Simulation summary

r2SCAN run on Li6Rh4Pt8Ge3Si3 [C2/m] finished: mass density = 12.33 g/cc, decomposition energy (negative if stable) = 31 meV per atom, atomisation energy per atom = 4.97 eV/atom, DOS at the Fermi level = 0.21 per eV per atom
r2SCAN run on ZnHf6N3 [P21/m] finished: enthalpy of formation = -1.20 eV/atom
r2SCAN run on PbO2 [Pm] (remark: the magnetic order is undecided) finished: maximum magnetic moment on an individual atom = 0.12 Bohr magnetons, saturation magnetization = 0.00 T, magnitude of the spin polarization at the Fermi level = 81 %
r2SCAN run on Pt3AgSn6 [I4/mmm], H at an interstitial site (H_i) finished: single-atom hydrogen binding energy in the host = -0.65 eV, volume change on inserting one H atom = 9.1 Å3, H-induced change in net cell magnetic moment (one atom added) = 0.00 Bohr magnetons
an estimate of Ce³⁺'s light (r2SCAN+U ΔSCF and a learned potential's force constants, scaled to measurement) run on Sr2AlSi2O6N [P-421m] finished: estimated Eem (Ce³⁺, 5d→4f) = 3.62 eV
r2SCAN run on MgGaAl2 [P4/mmm] finished: average volume per atom = 17.2 Å³ per atom
HSE06 run on Cs4Na3CaSbTe3 [P21/m] finished: calculated Eg^dir = 2.41 eV, calculated electronic band gap Eg with SOC included = 2.27 eV
r2SCAN run on VWGaB2 [Pmmn] finished: magnetic moment = 0.00 μB/atom
r2SCAN run on CuAu2Hg2 [Cmmm], (061) surface (remark: perhaps lowered by a distortion) finished: surface energy per unit area = 0.67 J m-2
r2SCAN run on TiO2 [P21/m] finished: B0 = 71 GPa [experiment: TiO2 (rutile, P42/mnm): bulk modulus 222 GPa (K' fixed at 4, high-pressure X-ray diffraction)]
r2SCAN run on Li2ZnSi2Te2Se4 [P1] finished: magnetic moment = 0.00 μB/atom
a learned potential (on structures that it relaxed and DFT didn't) run on CdSb2O6 [P42/mnm], ion: Cu, by: interstitial, directions: 1 finished: ML-potential diffusion barrier for interstitial copper along the most favourable path = 0.83 eV
r2SCAN run on Na6O(PO4)(OH) [P213] finished: average volume per atom = 13.9 Å³ per atom
r2SCAN run on TmNiC2 [Amm2], (102) face, spin-restricted finished: surface energy per unit area = 1.78 J m-2
r2SCAN run on La2PbBi [Cmcm] finished: average volume per atom = 35.5 Å³ per atom
BEEF-vdW, on RPBE's structures run on TiAgB [P-3m1], (0001) face, slab: large finished: BEEF-vdW adsorption energy of CO = -0.28 eV
r2SCAN+U run on AuGe7V16O48 [P1] finished: calculated Eg^dir = 0.93 eV
r2SCAN+rVV10 run on Ag5Bi4Se4S5 [I4/mmm], (001) face finished: electron work function = 4.69 eV
r2SCAN run on BeSiAs2 [Pmc21] finished: modulus of elasticity in shear = 63 GPa, Young's modulus (Y) = 152 GPa
r2SCAN+rVV10 run on Cs3SiB11H2 [Cmcm] finished: calculated band-gap energy = 0.40 eV
r2SCAN+U (on a learned potential's structures, which DFT didn't relax again where its forces were small, with any size correction from that potential's own relaxations) run on Al3VO6 [Pna21] finished: hydrogen interstitial migration energy along the most favorable pathway = 1.23 eV
r2SCAN run on ZrTeO5 [P21/c] finished: magnetic moment = 0.00 μB/atom
RPBE run on ThCoGe2 [Cmcm], (061) face finished: E_ads(H) from RPBE = -0.08 eV
r2SCAN run on KSr7Al4Nb4O24 [P-43m] finished: enthalpy of formation = -3.18 eV/atom
r2SCAN+rVV10 run on LiCaH3 [P63/mmc] finished: modulus of elasticity in shear = 29 GPa, Young's modulus (Y) = 70 GPa
r2SCAN run on SrBi2O6 [P-31m] finished: average volume per atom = 16.0 Å³ per atom [experiment: volume 15.77 Å³/atom (diffraction)]
r2SCAN run on Ba4Ti11O26 [P1] finished: B0 = 128 GPa
r2SCAN, for its lowest face run on NaGd2Os5Si5 [P4/nmm] finished: surface energy γ = 0.24 J m-2, workfunction ϕ = 1.80 eV
r2SCAN+rVV10 run on Li2Mg5In2O9 [Cm] finished: enthalpy of formation = -2.55 eV/atom
HSE06 run on RbMg6(BF4)F12 [P-1] finished: calculated Eg^dir = 8.74 eV
r2SCAN+rVV10 run on Mg3Se2S [I-4m2] finished: B0 = 54 GPa
r2SCAN run on Ca4Fe6Ni5 [P-62m] finished: modulus of elasticity in shear = 27 GPa, Young's modulus (Y) = 72 GPa